monoclinic palladium nickel zinc antimonide (PdNi2ZnSb4) (P2/m, #10), under biaxial strain of +3% in the (100) plane, other dimensions fixed by PBE → mean nearest-neighbour distance 2.667 angstrom, shortest Zn–neighbor distance in the first coordination shell 2.659 angstrom, longest Zn bond length in the first coordination shell 2.960 angstrom
CuPt-ordered copper thiogallate by mBJ → computed band-gap energy 0.8 eV; vs experiment: CuGaS2 (chalcopyrite, I-42d): band gap = 2.4 eV
PbZrO3 (Amm2), -3% biaxial strain in the (001) plane by GLLB-SC → computed band-gap energy 4.8 eV
hexagonal germanium(IV) oxide (P6_3/mmc, #194) by HSE06@PBE → computed band-gap energy 4.9 eV; vs experiment: GeO2 (rutile, P42/mnm): band gap = 4.68 eV (10 K, optical absorption)
monoclinic Cd1 Ge2 O7 Sn1 (C2, #5) by LDA → hole effective mass (harmonic mean over directions) 2.551 m_0
Ga4AlP2As3 (R3m), -2.25% biaxial strain in the (0001) plane, other dimensions held by PET-OMat-S+D3(BJ) (machine-learned potential) → total energy per atom referenced to zero strain 13.18 meV atom⁻¹, mean biaxial stress (tension positive) -4.532 GPa
WMoS2Se2 (Pm), +3% biaxial strain in the (001) plane, other dimensions held by r2SCAN+D3(BJ) → computed band-gap energy 0.4 eV; vs experiment: WMoS2Se2 (alloy, P63/mmc): optical gap = 1.74 eV (nanostructure, UV-Vis absorbance)
cubic chromium silver oxide (Cr2AgO4) (Fd-3m, #227) by PBE+U → maximum atom-resolved spin moment 2.910 μB